{"formula": "Ta3Nb3Zn2", "sg": "R-3", "case": "2 + 2 superlattice", "xc": "r2SCAN", "near-Fermi-level density of states (DOS, window half-width ≈ 0.4 eV) [states/eV per atom]": 1.121}
{"formula": "Ni3Cu3C2", "sg": "R-3", "case": "2/2 SL", "xc": "r2SCAN", "theoretical E_g [eV]": 0.00}
{"formula": "CuLaBaS3", "sg": "P21/m", "xc": "PBEsol", "remark": "doubtful", "harmonic mean of the directional hole effective masses [m_e]": 1.475}
{"formula": "Ru2ZrSiGe", "sg": "P4/mmm", "case": "1/1 SL", "xc": "r2SCAN", "mean atomic volume [A^3/atom]": 16.0}
{"formula": "LiSrSbTe3", "sg": "P21/m", "xc": "r2SCAN", "E_form [eV per atom]": -0.97}
{"formula": "MgAgCa2", "sg": "P21/m", "xc": "r2SCAN", "mean atomic volume [A^3/atom]": 29.1}
{"formula": "BiLuYO2", "sg": "Cmme", "case": "2/2 SL", "xc": "r2SCAN", "density [g/cc]": 8.540, "average nearest-neighbor distance [Å]": 2.440, "cell length a [Å]": 5.417, "b lattice parameter [Å]": 13.36, "unit-cell edge length c [Å]": 10.86, "average distance between Y and its 4 nearest neighbours [Å]": 2.227}
{"formula": "ordered Mg0.5Zn0.5O", "sg": "P3m1", "case": "2/2 SL", "xc": "rigid-ion Morse (force field)", "bulk elastic modulus [GPa]": 134}
{"formula": "Cu3Pt", "sg": "Pm-3m", "xc": "PBEsol", "E_form [eV per atom]": -0.13, "experiment": "formation enthalpy -43.2 kJ/mol, or -0.112 eV per atom"}
{"formula": "B19 AuTi martensite", "xc": "LDA (VWN)", "remark": "doubtful: the result may owe much to the strain of another method's geometry", "net spin moment [Bohr magnetons per atom]": 0.23}
{"formula": "Pd4La2Sb2AsP", "sg": "P21/m", "case": "2/2 SL", "xc": "r2SCAN", "mean atomic volume [A^3/atom]": 20.9}
{"formula": "MoTe2F", "sg": "R-3m", "xc": "PBEsol", "remark": "doubtful: the cell's symmetry or starting geometry may have kept it from a lower structure", "near-Fermi-level density of states (DOS, window half-width ≈ 0.4 eV) [states/eV per atom]": 0.543}